Simulation summary

Formula; Symmetry; Case; experimental value; Theory; Remark; top zone-centre optical mode [cm^-1]
HgZn4SSe4; R3m; -; -; r²SCAN; without LO-TO splitting; 317
Ca2AlF8; C2/m; +4.5% shear strain between [100] and [010]; -; SevenNet-0 (machine-learned potential); without LO-TO splitting; 544
Ni2Te; Cmcm; -; -; rVV10; without LO-TO splitting; 255
MoSSe; Pmn2_1; -; MoSSe (Janus 2H-type monolayer, P3m1): highest zone-centre phonon = 441 cm⁻¹ (monolayer, 298 K, Raman); rVV10; without LO-TO splitting; 426
AlSCl; P3m1; -; -; HSE06+D3; without LO-TO splitting; 590
InBSb2; P-4m2; -1% uniaxial strain along [100]; -; r²SCAN; without LO-TO splitting; 505
1T-palladium diselenide; -; -; PdSe2 (orthorhombic puckered pentagonal layered, Pbca): highest zone-centre phonon = 271.5 cm⁻¹ (300 K, Raman); r²SCAN; without LO-TO splitting; 231
SnGe8Pb3; Pmm2; at 1 GPa; -; GGA-PBEsol; without LO-TO splitting; 253
SrThCl6; R-3; -; -; PET-MAD-S 1.6 (machine-learned potential); without LO-TO splitting; 304
C15 YIr2; Fd-3m; -; -; GGA-PBEsol; without LO-TO splitting; 225
Na2In2S3Se; C2; on the lattice of Ag2In2S3Se; -; GGA-PBEsol; without LO-TO splitting; 355
In4BAs3Sb2; Cm; -; -; PET-OMat-S (machine-learned potential); without LO-TO splitting; 541
Cr2Rh; Fd-3m; -; -; GGA-PBEsol; without LO-TO splitting; 293
L12 TaRh3; -; -2.4% uniaxial strain along [110]; -; HSE; without LO-TO splitting; 268
YFe2Ga2C; P4/mmm; -; -; HISS; without LO-TO splitting; 573
SnGeS3; R-3; -; SnGeS3 (P21/c): highest zone-centre phonon = 432 cm⁻¹ (single crystal, 4.2 K, unpolarised Raman scattering); r2SCAN+rVV10; "doubtful: it relaxed to a cell whose proportions differ from the given one's by over 8%; without LO-TO splitting"; 333
SbSeO; I4/mmm; on the lattice of BiSeO; -; MACE-MPA-0 (machine-learned potential); without LO-TO splitting; 301
Hf6Nb2MoIn3; Cmmm; -; -; PET-OMat-S (machine-learned potential); without LO-TO splitting; 183
CsHf2N3; P-3m1; -; -; r²SCAN; without LO-TO splitting; 631
K2HfCl2I4; C2/m; +2.4% uniaxial strain along [001], other dimensions held; -; GGA-PBEsol; without LO-TO splitting; 291
GeS2; P3121; +0.75% biaxial strain in the (0001) plane; -; GGA-PBEsol; without LO-TO splitting; 393
MgHg3ZnTe5; R3m; at 6 GPa; -; r²SCAN; without LO-TO splitting; 311
Y2ZnIn; P4/mmm; +2.4% uniaxial strain along [001]; -; HSE; without LO-TO splitting; 148
Al3BP3As; Pmm2; +0.75% biaxial strain in the (001) plane; -; r²SCAN; without LO-TO splitting; 629